Calculated properties

Ir2Cu3Al3 (space group #187) (at 2 GPa) was studied in MACE-MPA-0 (machine-learned potential), where its V/N equals 14.6 Å^3/atom.
cubic perovskite BaGeO3 (space group #221) was studied in DFT (LDA), where its V/N equals 11.6 Å^3/atom.
Sn2PbSi5 (space group #35) (-2% biaxial strain in the (001) plane) was studied in DFT-PBEsol, where its V/N equals 24.8 Å^3/atom.
ordered Ta0.5Nb0.5MoAs2 (space group #6) (-2.4% biaxial strain in the (001) plane) was studied in DFT-PBE, where its V/N equals 16.8 Å^3/atom.
Within PET-OMAD-S (machine-learned potential), γ-TiCu (space group P4/nmm) (at 12 GPa) is found to have a V/N of 12.8 Å^3/atom. Experiment gives TiCu (P4/nmm) at ambient pressure a volume of 14.22 Å³/atom (diffraction).
Within PET-OMAD-S (machine-learned potential), rock-salt TiN (space group Fm-3m) (+0.5% uniaxial strain along [111]) is found to have a V/N of 9.3 Å^3/atom. Experiment gives unstrained TiN (Fm-3m) a volume of 9.49 Å³/atom (diffraction).
Within rSCAN, B4 MgO is found to have a V/N of 11.7 Å^3/atom. When MgO (Fm-3m) is measured, the volume is 9.34 Å³/atom (diffraction).
Ga3P2As (space group P-4m2) (+2.25% uniaxial strain along [100]) was studied in PET-OMAD-S (machine-learned potential), where its V/N equals 21.2 Å^3/atom.